Simulation summary

| Crystal | Symmetry | System | experiment | Functional | Remark | Result |
|---|---|---|---|---|---|---|
| Sc4InAlN6 | Cm | +5.4% shear strain between [100] and [010] | - | DFT-PBEsol | - | computed bandgap 0.88 eV |
| trigonal Ni2Al | P-3m1 | +2% biaxial strain in the (11-20) plane | - | MEAM (force field) | doubtful: this method may have relaxed the cell to another structure than the given one | E(ε) − E(0) 7.208 meV per atom; ⟨σ_∥⟩ (tension positive) 4.185 GPa |
| Ni2In2O5 | Cmc21 | - | - | PBE+U | - | a 3.616 angstrom; cell parameter along the b axis 5.910 angstrom; unit-cell edge length c 22.28 angstrom |
| orthorhombic AuCu3O8 | Amm2 | at 2 GPa | - | PBE+D3(BJ) | - | maximum distance from O to its first-shell neighbors 2.043 angstrom; ΔV/V -4.026 % |
| tetragonal BaGe2P2 | I4/mmm | - | - | DFT-PBEsol | - | DOS near E_F (about ±0.2 eV) 0.372 states/eV per atom |
| Bi3Sb3Se2STe6 | - | 2D sheet, +4.5% uniaxial strain in its plane, at right angles to a shortest lattice vector, other dimensions held | - | DFT-PBE | - | average nearest-neighbor distance ⟨d_NN⟩ 2.923 angstrom; thickness d from the bottommost to the topmost atom 7.258 angstrom; smallest first-neighbour distance of sulfur 2.514 angstrom; maximum distance from S to its first-shell neighbors 2.897 angstrom |
| trigonal Mo2Ru3 | P-3m1 | - | - | SCAN | - | DOS near E_F (about ±0.2 eV) 0.914 states/eV per atom |
| trigonal MgLu2C2 | P-3m1 | - | - | PET-OMAD-S (machine-learned potential) | - | elastic constant C44 98.34 GPa; Poisson's ratio (Hill) 0.377; longitudinal wave speed c_L in a polycrystal 4.224 km s⁻¹; transverse acoustic velocity v_T in polycrystalline form 1.880 km s⁻¹; θ_D^el 257.8 K |
| SiGe | R-3m | -1.5% biaxial strain in the (11-20) plane, other dimensions held | - | MACE-MPA-0 (machine-learned potential) | - | E(ε) − E(0) 6.050 meV per atom; ⟨σ_∥⟩ (tension positive) -3.092 GPa |
| cubic TiWCo4 | F-43m | - | - | SCAN | doubtful | volume per atom 12.1 Å³/atom |
| rhombohedral Ta3V8W | R3m | - | - | PET-OMat-S (machine-learned potential) | - | lowest optical phonon frequency at Γ (imaginary shown as negative) 88.68 cm⁻¹ |
| monoclinic Ga2GeSiO7 | Cm | - | - | DFT-PBEsol | - | conduction-band effective mass 0.32 m_0 |
| cubic Ti | Im-3m | - | - | RPBE | - | DOS near E_F (about ±0.2 eV) 2.163 states/eV per atom; ⟨v_F⟩ 3.098 10⁵ m/s |
| trigonal SnGe2SiO8 | P3 | - | - | DFT-PBE | - | harmonic average of the effective mass of holes over crystal directions 2.482 m_0 |
| orthorhombic Li2MnFeF7 | Imm2 | - | - | DFT-r2SCAN | - | magnetization M 0.00 μB/atom |
| rhombohedral Al3Ti2 | R-3m | - | - | DFT-r2SCAN | - | computed bandgap 0.00 eV |
| trigonal Sn3Ge5 | P3m1 | +2.25% uniaxial strain along [11-20] | - | DFT-r2SCAN | - | DOS near E_F (about ±0.2 eV) 0.118 states/eV per atom |
| rock-salt TiN | Fm-3m | - | volume = 9.51 Å³/atom (diffraction) | DFT (LDA) | - | volume per atom 9.1 Å³/atom |
| rhombohedral GaP | R-3m | +3.6% biaxial strain in the (0001) plane | unstrained GaP (F-43m): volume = 20.24 Å³/atom (diffraction) | DFT-PBEsol | - | volume per atom 21.4 Å³/atom |
| trigonal In2AlAs3 | P3m1 | - | - | PET-OMat-S (machine-learned potential) | - | elastic constant C44 26.00 GPa; Poisson's ratio (Hill) 0.270; Vickers hardness (empirical model) 4.374 GPa; longitudinal wave speed c_L in a polycrystal 4.357 km s⁻¹; transverse acoustic velocity v_T in polycrystalline form 2.445 km s⁻¹; θ_D^el 268.4 K |
| LaY3Ni2Si6 | P6/mmm | - | - | DFT-PBE | - | a 7.996 angstrom; unit-cell edge length c 4.152 angstrom |
| cubic CuPdNiIn | F-43m | - | - | DFT-PBE | - | volume per atom 14.7 Å³/atom |
| monoclinic VBrCl | Cm | -1% uniaxial strain along [100] | - | PBE+D3(BJ) | - | maximum distance from Br to its first-shell neighbors 2.592 angstrom; mean transverse strain ε_trans 0.222 % |
| beta-Si3N4 | - | at 7.5 GPa | Si3N4 (P63/m) at ambient pressure: volume = 10.39 Å³/atom (150 K, diffraction) | DFT-PBEsol | - | volume per atom 10.2 Å³/atom |
| AgCuBr2 | R-3m | on the lattice of AgCuCl2 | - | DFT-PBEsol | - | conduction-band effective mass 0.18 m_0 |
| rhombohedral PbHgS2 | R3m | - | - | PBE+D3 | without LO-TO splitting | highest phonon wavenumber at q = 0 (without LO–TO splitting) 236 cm⁻¹ |
| VRuO4 | Cmmm | - | - | DFT-PBE | - | DOS near E_F (about ±0.2 eV) 0.622 states/eV per atom |
| B11 TiAg | - | -0.75% biaxial strain in the (001) plane | - | EAM (force field) | - | E(ε) − E(0) 0.502 meV per atom; ⟨σ_∥⟩ (tension positive) -0.596 GPa |
| TiO2 | P42/mnm | on the lattice of SnO2 | unstrained TiO2 (anatase, I41/amd): refractive index = 2.52 (powder, pigment); unstrained TiO2 (rutile, P42/mnm): electronic permittivity = 7.37 (weighted mean over directions) | DFT-PBE | - | lowest optical phonon frequency at Γ (imaginary shown as negative) -332.8 cm⁻¹; average electronic part of the relative permittivity 8.918; static refractive index n(0) averaged over directions 2.986 |
| MoCu | P4/nmm | - | - | DFT-PBEsol | - | D_calc 9.688 g/cc; average nearest-neighbor distance ⟨d_NN⟩ 2.552 angstrom; a 3.155 angstrom; unit-cell edge length c 5.492 angstrom; average Mo-site bond length (14 nearest neighbors) 2.806 angstrom |
| monoclinic Sr2RuSnO6 | C2/m | +2% biaxial strain in the (100) plane, other dimensions held | - | DFT-PBE | - | DOS near E_F (about ±0.2 eV) 0.507 states/eV per atom; spin polarisation near the Fermi level -99.81 %; highest spin moment of any atom 1.408 μB; ⟨σ_∥⟩ (tension positive) 6.310 GPa |
| rhombohedral Y2InGaO6 | R3 | - | - | mBJ | - | computed bandgap 4.83 eV |